stannous selenide (I4/m, no. 87), external pressure of 3 GPa
functional: r2SCAN
calculated band gap: 0.5 eV
experiment: SnSe (phase not stated) at ambient pressure: band gap = 0.9 eV (indirect, bulk)

NbHf$_2$Se$_3$Te$_3$ (P3m1, no. 156)
functional: LAK
calculated band gap: 0.0 eV

Cd$_6$PbS$_7$ (R3m, no. 160)
functional: HSE06
calculated band gap: 2.1 eV

BaLi2GeS4 (I-42m)
functional: mTASK
calculated band gap: 3.6 eV
experiment: band gap = 3.66 eV (powder)